DFT results

Compound  Space group  Method  Volume per atom [Å³ per atom]  experimental value
V3TeBr7  P1  r2SCAN+U+rVV10  27  -
CsCl-type TmIn  -  r2SCAN  25  volume 26.14 Å³/atom (diffraction)